DFT results

With PET-OMat-S (machine-learned potential), we obtain for ZrNb4VN6 (P3m1) (at 12 GPa) a volume of 10.4 Å^3/atom.
Calculations on trigonal germanium carbide (GeC) (P3m1) with GFN1-xTB (tight binding) yield a volume of 12.4 Å^3/atom.
Calculations on 2H-SiC (P63mc) (+1.5% shear strain between [1-100] and [0001]) with SCAN yield an average electron effective mass of 0.35 m₀. In the lab, unstrained SiC (phase not stated) shows an electron mass of 0.6 m_e (mean value).
Calculations on alpha-tungstic oxide (P4/ncc) with DFT (PBE) yield an a-axis length of 5.341 Å, a unit-cell parameter c of 7.969 Å, a volumetric mass density of 6.775 g/cm³ and an average distance from each atom to its closest neighbor of 1.842 Å. In experiments on it, a = 5.288, c = 7.863 Å (diffraction). In experiments on WO3 (P21/c), the density is 7.16 g/cm³ (crystalline, approximate).
Calculations on ThCN (C2/m) (-2% biaxial strain in the (100) plane) with DFT-LDA yield a calculated bandgap of 0.97 eV.
With DFT-LDA, we obtain for orthorhombic ordered Hf0.5Ti0.5VO4 (Imm2) a magnetization M of 0.17 μB/atom.
With PET-OMat-S+D3(BJ) (machine-learned potential), we obtain for Cs2PbGeI6 (Fm-3m) a bulk modulus of 20 GPa.
Calculations on trigonal TiTa3Co8 (P3m1) with MACE-MPA-0 (machine-learned potential) yield an E_f of -0.25 eV/atom.